DFT results

formula & symmetry & functional & average volume per atom [Å^3/atom] & experimental value \\
\hline
MoPaLiO$_4$ & #12 & r2SCAN+U & 13 & - \\
Zn$_7$La$_2$Ge & #115 & r2SCAN meta-GGA & 19 & - \\
Cu12Ga3Ge & P4/mmm & r2SCAN meta-GGA & 12 & - \\
PuCu$_2$Li$_2$Se$_4$ & #12 & r2SCAN meta-GGA & 21 & - \\
AuCu$_2$Pt & #65 & r2SCAN meta-GGA & 14 & - \\
Np$_2$HgI$_6$ & #162 & r2SCAN+rVV10 & 47 & - \\
Al$_3$MoHf$_2$ & #166 & r2SCAN meta-GGA & 17 & - \\
Sc5Pd6Al & Immm & r2SCAN meta-GGA & 17 & - \\
MnNb(PO4)2 & P21/m & r2SCAN+U & 12 & - \\
ZrAsS & #71 & r2SCAN meta-GGA & 19 & - \\
Al$_6$Fe$_6$La & #71 & r2SCAN meta-GGA & 15 & - \\
Sn$_6$SbSe$_3$S$_2$ & #12 & r2SCAN+rVV10 & 26 & - \\
AmGe$_2$VO$_7$ & #5 & r2SCAN+U & 13 & - \\
La2RuAl & Cm & r2SCAN meta-GGA & 30 & - \\
SrSb2S4 & Cmcm & r2SCAN+rVV10 & 25 & - \\
La2Pd6B & P-3m1 & r2SCAN meta-GGA & 18 & - \\
GaCaSr$_2$ & #82 & r2SCAN meta-GGA & 38 & - \\
GaTi$_3$Zr$_3$Sb$_2$ & #189 & r2SCAN meta-GGA & 20 & - \\
Zn$_3$ZrY & #63 & r2SCAN meta-GGA & 19 & - \\
BiZr & #198 & r2SCAN meta-GGA & 25 & BiZr (Cmcm): volume = 24.80 Å³/atom (293 K, diffraction) \\
La2Ga3Ge4 & Cmce & r2SCAN meta-GGA & 21 & - \\
ZnRuCoGe & #216 & r2SCAN meta-GGA & 13 & - \\
ScYLa$_6$ & #123 & r2SCAN meta-GGA & 35 & - \\
Sn$_3$YLa$_{12}$ & #123 & r2SCAN meta-GGA & 33 & - \\
Y2AuSi3 & Fmmm & r2SCAN meta-GGA & 20 & - \\
Pt$_2$Sr$_3$ & #148 & r2SCAN meta-GGA & 30 & - \\
KCsS$_3$ & #36 & r2SCAN+rVV10 & 30 & - \\
AuPtSr$_2$ & #38 & r2SCAN meta-GGA & 28 & - \\
Mg8InBi6 & R-3 & r2SCAN+rVV10 & 28 & - \\
BaTb2S4 & Pnma & r2SCAN+rVV10 & 26 & - \\
Pt$_7$MgSi$_2$ & #139 & r2SCAN meta-GGA & 15 & - \\
KCs$_3$Te$_2$O$_8$ & #164 & r2SCAN meta-GGA & 22 & - \\